Calculated properties

Crystal  Space group  lab value  Theory  Mean atomic volume [Å^3/atom]
hexagonal ZrCo<sub>3</sub>B<sub>2</sub>  #191  volume 10.39 Å³/atom (diffraction)  r2SCAN meta-GGA  10